DFT results

Experiment gives YN (Fm-3m) a volume of 14.50 Å³/atom (diffraction). rock salt YN was studied in HSE, where its volume equals 15 Å3/atom.